[DFT-PBEsol] Cs₂AgScCl₆ (space group Fm3̄m, cubic): theoretical smallest direct gap = 3.168 eV
[DFT-PBEsol] SrPb₅Te₆ (space group C2/m, monoclinic), pressurized to 4.5 GPa: theoretical smallest direct gap = 0.858 eV
[HSE06+D3(BJ)] 1T-HfSe₂, uniaxially strained by -1.5% along [112̄0], zero transverse strain: theoretical smallest direct gap = 2.085 eV [expt.: unstrained HfSe2 (1T, P-3m1): smallest direct gap = 2.02 eV (reflectivity)]
[r2SCANh] CsCl₂ (space group I4/mmm, tetragonal), uniaxially strained by -1% along [100]: theoretical smallest direct gap = 3.287 eV
[DFT-HSE06] GaAlNP (space group Pmn21): theoretical smallest direct gap = 0.506 eV, hole mass (harmonic mean over directions) = 0.352 m_e
[evGW@r2SCAN] TiSn₂S₃Se₃ (space group P3m1, trigonal): theoretical smallest direct gap = 1.665 eV
[GW (G0W0@HSE06)] GaO (space group Immm, orthorhombic), pressurized to 2 GPa: theoretical smallest direct gap = 4.160 eV
[DFT-HSE06] Sn₅S₂Se₂Te (space group R3m, rhombohedral), +2.4% (101̄0) biaxial strain, out-of-plane dimension fixed (remark: doubtful: the cells may differ in a second way, such as a distortion that only some of them made, so their differences needn't come from the stated change): theoretical smallest direct gap = 0.488 eV, energy relative to the unstrained cell = 7.314 meV/atom